Simulation summary

Formula, Space group, System, measured, Functional, Remark, Result
wurtz-stannite Ag₂CdGeS₄, -, "Be_Ge, 1 out of 4", undoped Ag2CdGeS4 (Pna21): band gap = 2.32 eV (UV/vis/NIR diffuse reflectance), HSE06, -, calculated widest gap near the Fermi level 1.328 eV; calculated gap between filled and empty levels 0.227 eV; largest spin moment on one atom 0.257 μB
tetragonal Y₂RhAl₈, P4/mmm, "Heᵢ[0], 33-atom supercell", -, HISS, -, density of states within about 0.4 eV of the Fermi level 0.230 states/eV per atom
Ag5Al7, P2/m, "neutral Ag vacancy (next to 6 Ag and 6 Al), 24-atom cell, Al-rich", -, LDA, doubtful: it includes the strain energy of another functional's geometry, formation energy 0.8 eV
orthorhombic Ti₃Si, Cmcm, -, -, r2SCAN, doubtful: the cell's symmetry or starting geometry may have kept it from a lower structure, density of states within about 0.4 eV of the Fermi level 0.909 states/eV per atom
tetragonal Ti₂Bi, I4/mmm, -, -, HSE06, -, calculated band gap 0.0 eV
AcAt₃, -, "(0001)-cut slab, ~12 Å thick, outermost At replaced by Br", -, sX-LDA, -, ionization potential 5.9 eV
tetragonal LaRhP, I4₁md, -, -, PBEsol, -, density of states within about 0.4 eV of the Fermi level 0.580 states/eV per atom
Ta₃WRu₂, -, "(101)-cut slab, approx. thickness: 9 Å, orientation: {310} (parent cubic basis), substitution: Co for outermost Ru", -, HSE03, doubtful, work function 4.5 eV